L10 NiFe [P4/mmm], +1.5% biaxial strain in the (110) plane by DFT-r2SCAN → average volume per atom 11.2 A^3/atom [lab value: unstrained NiFe (P4/mmm): volume = 11.49 Å³/atom (diffraction)]
iron carbodiimide [P-6m2] by AM05 → average volume per atom 9.7 A^3/atom [lab value: FeCN2 (P63/mmc): volume = 10.87 Å³/atom (293 K, diffraction)]
ordered Cd0.25Zn0.75S [P-4m2] by DFT-r2SCAN → average volume per atom 20.9 A^3/atom
CsKAgSb [P21/m] by r2SCAN+D3(BJ)+SOC → average volume per atom 36.8 A^3/atom
ordered Sn0.1Si0.9 [R3m] by GFN1-xTB (tight binding) → average volume per atom 22.8 A^3/atom
Pd2PtAg [P4/mmm] by N12 → average volume per atom 15.4 A^3/atom
Sr4NiPtCu2P4 [Imm2], -1% biaxial strain in the (001) plane by DFT-HSE06 → average volume per atom 20.6 A^3/atom
rutile chromium dioxide [P42/mnm] by DFT-r2SCAN (remark: not the ground state) → average volume per atom 9.5 A^3/atom [lab value: volume = 9.50 Å³/atom (diffraction)]
MgSn2Zn2O5 [R3m] by DFT-HSE06 → average volume per atom 14.6 A^3/atom
Sr2RuH6 [Fm-3m] by r2SCAN+D3(BJ) → average volume per atom 11.9 A^3/atom [lab value: volume = 12.19 Å³/atom (diffraction)]
BaCaMgTe3 [Cmcm], -3% biaxial strain in the (100) plane by DFT-PBEsol → average volume per atom 31.8 A^3/atom
HfTiNS [R3m] by DFT-HSE06 → average volume per atom 13.1 A^3/atom